L12 LuGa3: theory against experiment

Formation energy
- calculated, SCAN: -0.564 eV/atom
- calculated, hybrid DFT (HSE06): -0.505 eV/atom
- calculated, MACE-MPA-0 (machine-learned potential): -0.512 eV/atom
- calculated, r2SCANh: -0.506 eV/atom
- calculated, DFT (PBEsol): -0.53 eV/atom
- calculated, DFT (LDA): -0.558 eV/atom
- calculated, DFT (PBE): -0.478 eV/atom
- calculated, DFT (r2SCAN): -0.503 eV/atom
- measured: -209 kJ/mol, or -0.541 eV/atom (formation enthalpy, high-temperature direct synthesis calorimetry)

Debye temperature
- calculated, DFT (PBEsol): 284.8 K
- calculated, BLYP: 199.8 K
- calculated, DFT (PBE): 261.6 K
- calculated, PET-OMAD-S (machine-learned potential): 246.5 K
- calculated, DFT (r2SCAN): 283.1 K
- calculated, MACE-MPA-0 (machine-learned potential): 282.7 K
- calculated, rev-vdW-DF2: 264.1 K
- measured: 232 K (cubic AuCu3-type, single crystal, calorimetric, specific heat)
- measured: 187 K (AuCu3 type, single crystal, Bloch-Grüneisen fit to resistivity)

Resistivity at 300 K
- calculated, DFT (r2SCAN): 12.55 μΩ cm
- calculated, DFT (PBEsol): 11.61 μΩ cm
- measured: 11.2 μΩ cm (AuCu3 type, single crystal, 300 K, four-probe dc)

Superconducting temperature
- calculated, anisotropic Eliashberg theory in PBEsol: 1.5 K
- calculated, DFT (r2SCAN): 2.5 K
- calculated, r2SCAN, by McMillan's formula: 2.8 K
- calculated, isotropic Eliashberg theory in r2SCAN: 2.2 K
- calculated, r2SCAN, by Allen and Dynes formula: 2.8 K
- calculated, isotropic Eliashberg theory in PBEsol: 1.5 K
- calculated, anisotropic Eliashberg theory in r2SCAN: 2.3 K
- measured: 2.2 K (give or take 0.25, by magnetisation, heat capacity and resistivity, on a single crystal)
- measured: 2.3 K

Lattice constant a
- calculated, DFT (PBEsol): 4.144 Å
- calculated, DFT (r2SCAN): 4.17 Å
- calculated, DFT (PBE): 4.219 Å
- measured: 4.169 Å (diffraction)
- measured: 4.19 Å (Cu3Au type)